DFT results

C30H16N9 in P-1 / BEEF-vdW / volume: 13 Å³/atom; vs observed: volume 11.43 Å³/atom (100 K, diffraction)
SnAgNi2 in Ama2, under 8 GPa pressure / SevenNet-l3i5 (machine-learned potential) / volume: 14 Å³/atom
Pb4GeSi7 in P3m1, at 8 GPa / PBEsol (remark: doubtful: it relaxed to a cell whose proportions differ from the given one's by over 8%) / volume: 22 Å³/atom
Al3Ni2Cr in P4/mmm / r2SCAN (remark: not the ground state) / volume: 12 Å³/atom
FePt3 in I4/mmm, +1.5% biaxial strain in the (001) plane / PET-OMat-S (machine-learned potential) / volume: 15 Å³/atom; vs observed: unstrained FePt3 (Pm-3m): volume 14.42 Å³/atom (diffraction)
Hg2Mg3SSe4 in R3m / HSE06 / volume: 27 Å³/atom
SnCd2PbSe4 in Fmmm / PBEsol / volume: 25 Å³/atom
AgNiCo in P3m1 / SevenNet-0 (machine-learned potential) / volume: 13 Å³/atom
HgCdCu4Cl8 in Amm2 / r2SCAN / volume: 24 Å³/atom
Nb7Cr3 in C2/m / r2SCAN / volume: 16 Å³/atom
Ge2SnSSe2 in P-3m1 / PET-MAD-S 1.6 (machine-learned potential) / volume: 23 Å³/atom
Sn5Ba3 in Cmcm, +2% (001) biaxial strain / r2SCAN / volume: 37 Å³/atom; vs observed: unstrained Sn5Ba3 (Cmcm): volume 34.51 Å³/atom (diffraction)
ordered Cd0.5Zn0.5Te in P-4m2, +2% [110] uniaxial strain / Stillinger-Weber (force field) / volume: 31 Å³/atom
PdOsHf2P2 in P-4m2 / r2SCAN / volume: 18 Å³/atom
KGa6 in Pm-3m / PBEsol / volume: 31 Å³/atom
NaNi2Ga in P63/mmc / r2SCAN / volume: 18 Å³/atom
CdPd3 in Pm-3m / PBEsol / volume: 15 Å³/atom
CSe2 in P42/mnm, at 1.5 GPa / rev-vdW-DF2 / volume: 26 Å³/atom
Pb2SrBaSe4 in P2/m / PET-MAD-S 1.6 (machine-learned potential) / volume: 32 Å³/atom
AlAg3F8 in C222, -2% [100] uniaxial strain / PBEsol / volume: 15 Å³/atom
SrBaCs2Te2F2 in P4mm, under 3 GPa pressure / r2SCAN / volume: 30 Å³/atom
ScCuTe2 in I-42d / SevenNet-0 (machine-learned potential) / volume: 31 Å³/atom
Ni8N in Fm-3m / PBEsol / volume: 10 Å³/atom
SnGeO4 in Cm / r2SCAN / volume: 12 Å³/atom
Lu6As2Sb3Bi in C2/m / PBEsol / volume: 26 Å³/atom
Al7GaP2As6 in Pm / PBEsol / volume: 22 Å³/atom
Ta2HgO6 in P4_2/mnm, +1.5% (001) biaxial strain / HSE06 / volume: 13 Å³/atom
Na5H4F in R-3m, -0.5% biaxial strain in the (0001) plane / PET-MAD-S 1.6 (machine-learned potential) / volume: 13 Å³/atom
Ag5Cu3 in I4mm, -1% uniaxial strain along [100] / EAM (force field) / volume: 15 Å³/atom
B2CSe in I-42d / SevenNet-0 (machine-learned potential) / volume: 10 Å³/atom
ZnHgCdTe3 in P3m1 / PBEsol / volume: 32 Å³/atom
YNi4B in P6/mmm / SevenNet-l3i5 (machine-learned potential) / volume: 12 Å³/atom